Simulation summary

| Compound | Symmetry | System | measured | Method | Result |
|---|---|---|---|---|---|
| η-AuSn4 | Ccce | -3% uniaxial strain along [100] | AuSn4 (Ccce): a = 6.516 Å (298 K, Bond X-ray diffractometry, on the paper's own axes); unstrained AuSn4 (Aea2): density 8.931 g/cm³ (297.8 K, specific gravity of alloy at this composition) | r2SCAN | unit-cell parameter a 6.295 Å; lattice parameter b 12.20 Å; cell length c 6.570 Å; crystal density 8.845 g/cc; average nearest-neighbor distance ⟨dNN⟩ 2.871 Å; smallest first-neighbour distance of gold 2.871 Å |
| LiThNSe | R-3m | - | - | HSE06 | unit-cell parameter a 4.061 Å; cell length c 31.81 Å; crystal density 7.281 g/cc; average nearest-neighbor distance ⟨dNN⟩ 2.417 Å; smallest first-neighbour distance of selenium 2.492 Å; maximum distance from Se to its first-shell neighbors 2.614 Å |
| C5P4 | R3c | at 1 GPa | - | r²SCAN+D3(BJ) | unit-cell parameter a 9.578 Å; cell length c 13.17 Å; crystal density 1.752 g/cc; average nearest-neighbor distance ⟨dNN⟩ 1.508 Å; smallest first-neighbour distance of phosphorus 1.544 Å; maximum distance from P to its first-shell neighbors 1.545 Å |
| r-BN | - | at 1.5 GPa | BN (r-BN, R3m) at ambient pressure: a = 2.504, c = 10 Å (298 K, X-ray structural analysis); BN (rhombohedral, R3m) at ambient pressure: density 2.276 g/cm³ | r²SCAN+rVV10 | unit-cell parameter a 2.499 Å; cell length c 9.388 Å; crystal density 2.435 g/cc; average nearest-neighbor distance ⟨dNN⟩ 1.443 Å; smallest first-neighbour distance of nitrogen 1.443 Å; maximum distance from N to its first-shell neighbors 1.443 Å |
| HfPtPdCu | I-4m2 | - | - | PBEsol | unit-cell parameter a 3.957 Å; cell length c 7.712 Å; crystal density 14.95 g/cc; average nearest-neighbor distance ⟨dNN⟩ 2.763 Å |
| Mg5ZnO6 | P-6m2 | +1% biaxial strain in the (11-20) plane | - | r2SCAN | unit-cell parameter a 3.494 Å; cell length c 12.74 Å; crystal density 3.525 g/cc; average nearest-neighbor distance ⟨dNN⟩ 2.006 Å; smallest first-neighbour distance of magnesium 2.006 Å; maximum distance from Mg to its first-shell neighbors 2.137 Å |
| In5GaS8 | I-4 | at 4 GPa | - | r2SCAN | unit-cell parameter a 8.834 Å; cell length c 7.665 Å; crystal density 4.999 g/cc; average nearest-neighbor distance ⟨dNN⟩ 2.467 Å; smallest first-neighbour distance of indium 2.504 Å; maximum distance from In to its first-shell neighbors 2.839 Å |
| RbAlPH | P63mc | -3% biaxial strain in the (0001) plane | - | HSE06 | unit-cell parameter a 3.850 Å; cell length c 13.03 Å; crystal density 2.867 g/cc; average nearest-neighbor distance ⟨dNN⟩ 2.092 Å; smallest first-neighbour distance of aluminum 1.664 Å; maximum distance from Al to its first-shell neighbors 1.664 Å |
| Mg3Zn3S5Se | P3m1 | - | - | r2SCAN | unit-cell parameter a 3.937 Å; cell length c 19.36 Å; crystal density 3.249 g/cc; average nearest-neighbor distance ⟨dNN⟩ 2.378 Å |
| TiZn2Si | C2/m | - | - | r2SCAN | unit-cell parameter a 5.321 Å; lattice parameter b 5.312 Å; cell length c 3.967 Å; crystal density 6.122 g/cc; average nearest-neighbor distance ⟨dNN⟩ 2.656 Å; average distance d_avg from Si to the 12 nearest atoms 2.708 Å |
| YAgSn2S4 | P2/m | +2% uniaxial strain along [001] | - | r2SCAN | unit-cell parameter a 6.789 Å; lattice parameter b 4.003 Å; cell length c 7.253 Å; crystal density 5.022 g/cc; average nearest-neighbor distance ⟨dNN⟩ 2.811 Å; smallest first-neighbour distance of yttrium 2.772 Å |
| A15 Nb3Rh | - | - | a = 5.115 Å (A15, quenched from 1000 C, X-ray diffraction) | r2SCAN | unit-cell parameter a 5.145 Å; crystal density 9.304 g/cc; average nearest-neighbor distance ⟨dNN⟩ 2.649 Å; average distance d_avg from Rh to the 12 nearest atoms 2.876 Å |
| Pb2SnSSe2 | Fmm2 | - | - | r2SCAN | unit-cell parameter a 6.071 Å; lattice parameter b 6.072 Å; cell length c 18.14 Å; crystal density 7.182 g/cc; average nearest-neighbor distance ⟨dNN⟩ 2.970 Å; average distance d_avg from Pb to the 6 nearest atoms 3.044 Å |
| Br2ICl | C2/m | +1.5% biaxial strain in the (001) plane | - | HSE06+D3 | unit-cell parameter a 17.36 Å; lattice parameter b 7.264 Å; cell length c 5.010 Å; crystal density 3.555 g/cc; average nearest-neighbor distance ⟨dNN⟩ 2.505 Å; smallest first-neighbour distance of bromine 2.377 Å |
| Ti3InN | Pm-3m | - | a = 4.19 Å (powder), density 6.15 g/cm³ (cubic, X-ray density) | PBEsol | unit-cell parameter a 4.151 Å; crystal density 6.326 g/cc; average nearest-neighbor distance ⟨dNN⟩ 2.247 Å; average distance d_avg from N to the 6 nearest atoms 2.075 Å |
| Ca2GeSiN4 | I-4 | - | - | HSE06 | unit-cell parameter a 5.314 Å; cell length c 7.112 Å; crystal density 3.918 g/cc; average nearest-neighbor distance ⟨dNN⟩ 1.933 Å |